Simulation summary

formula & space group & case & theory & remark & result & lab value \\
\hline
AmO₂ (americium oxide) & Fm-3m, No. 225 & +1.5% isotropic strain within the (001) plane & DFT-PBEsol & - & atomic volume 13 Å^3/atom & unstrained AmO2 (Fm-3m): volume 12.95 Å³/atom (diffraction) \\
Li₈SnPbO₈ (lithium tin lead oxide) & Amm2, No. 38 & - & DFT (LDA) & - & harmonic average of the effective mass of holes over crystal directions 1.443 m_e & - \\
K₂CdTiO₄ (potassium cadmium titanium oxide) & I-4, No. 82 & - & MACE-MPA-0+D3(BJ) (machine-learned potential) & - & formation energy -2.2 eV per atom & - \\
YScNb₃C₄ (yttrium scandium niobium carbide) & Cm, No. 8 & +1.2% isotropic strain within the (001) plane & DFT-r2SCAN & - & distance from scandium to the furthest atom in its first coordination sphere 2.447 Å; out-of-plane strain ε_⊥ for the (001) orientation -0.643 % & - \\
KLaHfTiO6 & F-43m & - & GW (G0W0 from PBE) & - & calculated energy band gap 3.9 eV & - \\
Mg₂Co₂Si (magnesium cobalt silicide) & P4/mbm, No. 127 & constrained to the Mg₂Co₂Ge lattice & SevenNet-l3i5 (machine-learned potential) & - & modulus of rigidity (Hill average) 31.56 GPa; VRH-averaged elastic modulus E 84.35 GPa; C11 134.8 GPa; C12 94.52 GPa; C13 47.05 GPa; C33 134.2 GPa & - \\
RaMoF6 & R-3m & +2% biaxial strain in the (11-20) plane & DFT-r2SCAN & - & max. atomic spin moment m_s 1.707 μB; ⟨σ_∥⟩ (tension positive) 1.512 GPa & - \\
SrMgO₂ (strontium magnesium oxide) & Cmcm, No. 63 & - & rigid-ion Morse (force field) & - & frequency of the lowest Γ-point optical mode (negative values denote imaginary frequencies) -56.96 cm⁻¹ & - \\
Mn₂Co₃Ge (manganese cobalt germanide) & P-3m1, No. 164 & - & MACE-MPA-0 (machine-learned potential) & - & atomic volume 12 Å^3/atom & - \\
Lu-Sc-In compound Lu₄ScIn₅ & P4/mmm, No. 123 & - & MS-B86bl & - & calculated energy band gap 0.0 eV & - \\
Al5NPAs3 & R3m & - & DFT-r2SCAN & - & harmonic average of the effective mass of holes over crystal directions 0.301 m_e & - \\
CaCu₂ZrS₄ (calcium copper zirconium sulfide) & I222, No. 23 & at a pressure of 3 GPa & DFT-PBEsol & - & calculated energy band gap 0.0 eV & - \\
Mg3Y4Co2 & P2/m & +1.5% uniaxial strain along [100] & DFT-r2SCAN & - & atomic volume 24 Å^3/atom & - \\
Ir₃Si₂ (iridium silicide) & P-3m1, No. 164 & under biaxial strain of +2% in the (0001) plane, other dimensions fixed & HSE12s & - & calculated energy band gap 0.0 eV & - \\
Ga8P7Sb & I-42m & - & TASK & - & calculated energy band gap 1.9 eV & - \\
MgGa₂Se₄ (magnesium gallium selenide) & P-42m, No. 111 & - & DFT-PBEsol & - & formation energy -0.7 eV per atom & - \\
La2YO2 & I4/mmm & +3.6% uniaxial strain along [100] & DFT-HSE06 & - & DOS near E_F (about ±0.2 eV) 0.729 states/eV per atom & - \\
Ag2ClI & P3m1 & - & DFT-PBEsol & - & bulk modulus B 34 GPa & - \\
CrSiO₃ & Pmma, No. 51 & - & r2SCAN+rVV10 & not the ground state & D_calc 3.568 g/cm³; mean NN distance 1.701 Å; unit cell dimension a 9.369 Å; lattice parameter b 2.893 Å; unit cell dimension c 4.399 Å; average distance from the Cr site to its 4 nearest neighbors 1.985 Å & - \\
Pb₂H₇NS & Cc, No. 9 & - & DFT (LDA) & doubtful: it includes the strain energy of another functional's geometry & formation energy -0.2 eV per atom & - \\
WCr2PtC & P4/mmm & +1% biaxial strain in the (001) plane & r2SCAN+rVV10 & - & DOS near E_F (about ±0.4 eV) 0.680 states/eV per atom; max. atomic spin moment m_s 1.921 μB; strain-induced change in total energy 4.131 meV per atom; ⟨σ_∥⟩ (tension positive) 5.043 GPa & - \\
MoTi3NiSi7 & Pmm2 & - & DFT-r2SCAN & - & atomic volume 15 Å^3/atom & - \\
PbGeAs₂O₈ & C2/m, No. 12 & constrained to the BaGeAs₂O₈ lattice & LC-ωPBE & - & calculated energy band gap 10.4 eV & - \\
Ru3CoAl4 & I4/mmm & +1% biaxial strain in the (110) plane & DFT (LDA) & - & DOS near E_F (about ±0.2 eV) 0.654 states/eV per atom; strain-induced change in total energy 2.994 meV per atom; ⟨σ_∥⟩ (tension positive) 3.539 GPa & - \\
SnMgSSe & - & free-standing 2D crystal, +1.5% equibiaxial in-plane strain & DFT-r2SCAN & doubtful & E_vac − E_CBM 4.2 eV & - \\
Ta-V-Ni compound Ta₃VNi₂ & Fmm2, No. 42 & - & PET-OMat-S (machine-learned potential) & - & frequency of the lowest Γ-point optical mode (negative values denote imaginary frequencies) 103.3 cm⁻¹ & - \\
InFeGaF₆ (indium iron gallium fluoride) & C2, No. 5 & +−+− spin arrangement & HISS & - & magnetic moment per atom 0.0 μB/atom & - \\
Hf-Zr-Rh compound Hf₄ZrRh & P4/mmm, No. 123 & +1% [001] uniaxial strain, lateral dimensions fixed & DFT-r2SCAN & - & DOS near E_F (about ±0.2 eV) 0.926 states/eV per atom; strain-induced change in total energy 0.729 meV per atom; σ (uniaxial, tension positive) 1.441 GPa & - \\
Ti₄PbSiN₂ & P2/m, No. 10 & - & DFT-HSE06 & without LO-TO splitting & ω_max(Γ) 642 cm⁻¹ & - \\
Mo-Fe compound Mo₄Fe & I4/m, No. 87 & - & DFT-PBEsol & - & formation energy 0.1 eV per atom & - \\
V₅B₆ (vanadium boride) & Cmmm, No. 65 & +2.4% isotropic strain within the (001) plane & DFT-r2SCAN & - & distance from vanadium to the furthest atom in its first coordination sphere 2.374 Å; out-of-plane strain ε_⊥ for the (001) orientation -1.252 % & - \\
W₂Cr₃N₅ (tungsten chromium nitride) & P-6m2, No. 187 & - & DFT-r2SCAN & - & formation energy -0.3 eV per atom & - \\